First-principles data

Within MGGAC, LiEuBi (space group P63/mmc) is found to have a net moment of 2.33 μB/atom.

CsSb (space group P21/c) was studied in DFT (r2SCAN), where its hole mass (harmonic mean over directions) equals 0.605 m_e.

HfZr2Zn3 (space group I4/mmm) (I4/mmm order with 67% unlike pairs) was studied in DFT (r2SCAN), where its density equals 8.524 g/cm³, its mean distance to the nearest neighbour equals 2.850 Å, its lattice constant a equals 4.675 Å and its lattice constant c equals 19.86 Å.

MgHg3Se4 (space group Pc) (+2% uniaxial strain along [001], other dimensions held) was studied in DFT (r2SCAN) (remark: doubtful: the gap is so narrow that the bands may be crossed or inverted), where its computed band gap equals 0.06 eV.

La2Ag3Au (space group Pmm2) was studied in vdW-DF-cx, where its energy of formation equals -0.39 eV/atom.

C10H8P3O6V (space group C2) was studied in HSE06+D3(BJ) (remark: doubtful: it includes the strain energy of another functional's geometry), where its energy of formation equals -0.31 eV/atom.

Within DFT-PBEsol, CdZn2Se3 (space group P3m1) is found to have a volume of 24.3 Å³/atom.

Ta3Ti2W3 (space group Immm) was studied in PET-OMat-S (machine-learned potential), where its lowest optical phonon at the zone centre (negative if imaginary) equals 67.73 cm⁻¹.

Within DFT (r2SCAN), Zr2V3Mo2 (space group R-3m) is found to have a volume of 16.3 Å³/atom.

Nb4Ru5Cu (space group C2/m) was studied in DFT (r2SCAN), where its volume equals 15.3 Å³/atom.

Within M06-SX, La4In5S13 (space group Pbam) is found to have a computed band gap of 0.00 eV.

Ca2Zr2S3O3 (space group Fmm2) was studied in DFT (r2SCAN), where its volume equals 18.0 Å³/atom.

Nb2Ti3Mo4 (space group P-3m1) was studied in DFT-PBEsol, where its density of states within about 0.2 eV of the Fermi level equals 1.090 states/eV per atom, its shear modulus (Hill average) equals 58.13 GPa, its Young's modulus (Hill average) equals 158.2 GPa, its elastic constant C11 equals 265.5 GPa, its elastic constant C12 equals 150.4 GPa and its elastic constant C13 equals 145.8 GPa.

Within PET-MAD-S 1.6 (machine-learned potential), HfPd2Cu (space group P4/mmm) is found to have a volume of 15.7 Å³/atom.

Within HISS, RuPd4NiSi3 (space group Amm2) is found to have a volume of 13.2 Å³/atom.

Within HSE12, TaNbRh6 (space group P4/mmm) is found to have a density of states within about 0.2 eV of the Fermi level of 0.288 states/eV per atom.

In experiments on unstrained HgCoC4N4Se4 (I-4), the volume is 21.00 Å³/atom (213 K, diffraction). HgCoC4N4Se4 (space group I-4) (-1.6% biaxial strain in the (001) plane) was studied in DFT-PBEsol (remark: doubtful: it relaxed to a cell whose proportions differ from the given one's by over 8%), where its volume equals 21.4 Å³/atom.

Sn3Si6C (space group Imm2) was studied in r2SCAN+D3(BJ) (remark: doubtful: the k-mesh, or the interpolation on it, may be too coarse), where its density of states within about 0.2 eV of the Fermi level equals 0.121 states/eV per atom.

Within DFT-PBEsol, Cu4Sn2BiSb (space group F222) is found to have a computed band gap of 0.00 eV.

BiNS2F6 (space group Cmmm) (+1.5% shear strain between [100] and [010]) was studied in HSE06+D3, where its mean distance to the nearest neighbour equals 1.840 Å, its shortest distance from F to its first shell of neighbours equals 1.990 Å and its longest distance from F to its first shell of neighbours equals 2.004 Å.

Within hybrid DFT (HSE06), Na2TlPS4 (space group I-42m) is found to have a lattice constant a of 7.054 Å, a lattice constant c of 8.148 Å, a density of 3.355 g/cm³ and a mean distance to the nearest neighbour of 2.390 Å.

Within DFT-PBEsol, Ti3Co5Al4 (space group Pmm2) (+4.5% biaxial strain in the (010) plane) is found to have a volume of 13.3 Å³/atom.

Within optB88-vdW, Y3Ni4As4 (space group Immm) (remark: doubtful: it includes the strain energy of another functional's geometry) is found to have an energy of formation of -0.90 eV/atom.

Within DFT-PBEsol, Mg2ZnSnSe4 (space group Pmm2) is found to have a volume of 21.5 Å³/atom.